Computed values

formula & symmetry & measured & method & remark & result \\
\hline
monoclinic Y2Ga2Ge & C2/m & - & r²SCAN & - & unscreened Drude ħω_p 3.01 eV; smallest principal Drude plasma energy ħω_p 2.66 eV; energy of the lowest-lying plasmon 14.41 eV; total solar absorptance of an opaque surface 48 %; VLT (10 nm film) 26 %; width of the photon-energy range with hyperbolic dispersion 0.00 eV \\
orthorhombic Nb2VB4 & Immm & - & r²SCAN & - & ε_1 at 633 nm 4.2; imaginary part of the dielectric constant at a wavelength of 633 nm 19 \\
monoclinic Ba2BiNbO6 & C2/m & Ba2BiNbO6 (double perovskite, R-3): smallest direct gap = 3.24 eV (film, UV-vis transmission and reflection), band gap = 2.8 eV (film, 300 K, UV-vis-NIR absorption) & HSE & - & computed smallest direct gap 3.15 eV; computed band gap in the presence of spin-orbit coupling 2.66 eV; computed SOC-corrected minimum direct gap 2.72 eV \\
CaPdCuP2 & I-4m2 & - & r²SCAN & - & wavelength at the reflectance minimum 420 nm; dip reflectivity R_dip 37 % \\
tetragonal SrLaY2Co & P4/mmm & - & r²SCAN & metallic, and in good metals electrons carry most of the heat & K/G 1.56; speed of longitudinal sound waves 3.79 km s⁻¹; transverse elastic wave velocity v_t 2.23 km s⁻¹; v_m 2.47 km s⁻¹; characteristic Debye temperature Θ 228 K; amorphous limit of the lattice thermal conductivity 0.44 W m⁻¹ K⁻¹ \\
trigonal TlBiMnCl6 & P-31c & - & HSE & - & computed smallest direct gap 4.33 eV; computed band gap in the presence of spin-orbit coupling 3.28 eV \\
cubic Ti6IrIn & Pm-3 & - & r²SCAN & - & density of states at the Fermi level with spin-orbit coupling 1.15 per eV per atom \\
tetragonal ScHfCuZn & P4mm & - & r²SCAN & - & Im ε_inter at ħω = 3 eV 11; Im ε_inter at ħω = 5 eV 9.5 \\
MnMoN2 & Pbcm & - & r²SCAN & - & average net Bader charge per Mn atom 1.33 e; average net Bader charge per Mo atom 1.65 e; average net Bader charge per N atom -1.49 e \\
MgIn3Ga4 & C2/m & - & r²SCAN & - & ΔE_f 0.04 eV/atom \\
CoNi2Cu & Pmmm & - & r²SCAN & - & Ni–Ni nearest-neighbor distance 2.45 Å; nearest-neighbour bond length d(Co–Ni) 2.46 Å; Cu–Cu nearest-neighbor distance 2.48 Å \\
tetragonal Mg3Pd12In & P4/mmm & - & r²SCAN & - & average volume per atom 15.4 A^3/atom \\